Simulation summary

Crystal & Space group & Case & Method & Remark & Result & observed \\
\hline
alpha-LiAlO2 & R-3m & neutral Li vacancy, 64-atom cell & PBEsol & - & theoretical maximum gap around the Fermi energy 6.390 eV; theoretical HOMO-LUMO gap 0.000 eV & - \\
Fe2CoNi3O8 & R-3m & - & rSCAN & - & theoretical bandgap 0.00 eV & - \\
beta-InSe & P6$_{3}$/mmc & 2D sheet, thickness of 3 layers & HSE06+D3(BJ)-ATM & - & theoretical direct gap E$_{g}$,dir 1.625 eV & bulk InSe (P63/mmc): band gap = 1.27 eV (300 K, optical absorption) \\
LaSi$_{2}$TaO$_{8}$ & I-4m2 & - & PBE & - & V/N 12.1 Å^3/atom & - \\
2H-SnS2 & P-3m1 & sheet, 1 layer & HSE06@PBE & - & ionization potential 7.32 eV & SnS2 (P-3m1): ionisation energy = 6.54 eV \\
AlMo$_{2}$WN$_{4}$ & Cm & (010) surface, 4.6-Å-thick slab & r2SCAN & - & DOS near E$_{F}$ (about ±0.2 eV) 0.231 states/eV per atom & - \\
AlN & - & (10-10) surface, 8.1-Å-thick slab & PBEsol & - & surface energy σ 2.29 J m-2 & - \\
Mg2CdCu3O6 & Cm & - & PBE & - & average nearest-neighbor distance around Cu (CN = 4) 1.981 Å & - \\
NiTiSi$_{2}$ & Pmmn & - & PBEsol & without LO-TO splitting & ω$_{max}$(Γ) 439 cm-1 & - \\
K2SiF6 & - & (110) film, about 12 Å thick & PBE & - & length of lattice vector a 5.841 Å; b 8.261 Å; mean distance to the closest neighbouring atom 1.971 Å; distance between the outermost atomic planes 11.01 Å & - \\
MgGaInO$_{4}$ & R3m & N at the O position (NO) (next to 3 In and 1 Mg), 6.25% N substitution & PW91 & - & theoretical maximum gap around the Fermi energy 1.315 eV; theoretical HOMO-LUMO gap 0.000 eV & - \\
IrNi$_{3}$Ge$_{2}$Si$_{2}$ & I4mm & neutral Ni on the Ir site (NiIr), 32-atom supercell, elemental reference states & r2SCAN & doubtful: it includes the strain energy of another functional's geometry & formation energy E$_{f}$ 0.45 eV & - \\
MoSeTe & P-3m1 & 2D sheet, thickness of 3 layers & PBE+D3(BJ) & - & CBM effective mass 0.57 m₀ & - \\
TiZr$_{2}$HfN$_{4}$ & P2/m & S at the N position (SN) (next to 2 Hf, 1 Ti and 3 Zr), 25% S substitution & r2SCAN & - & DOS near E$_{F}$ (about ±0.4 eV) 0.339 states/eV per atom & - \\
Hf2TaTiSi8 & Pm & - & LDA & doubtful: it includes the strain energy of another functional's geometry & ΔE$_{f}$ -0.59 eV per atom & - \\
cubic TiSrO$_{3}$ & Pm-3m & neutral Ti vacancy (VTi), 40-atom supercell, elemental reference states & optB88-vdW & doubtful: it includes the strain energy of another functional's geometry & formation energy E$_{f}$ 14.99 eV & - \\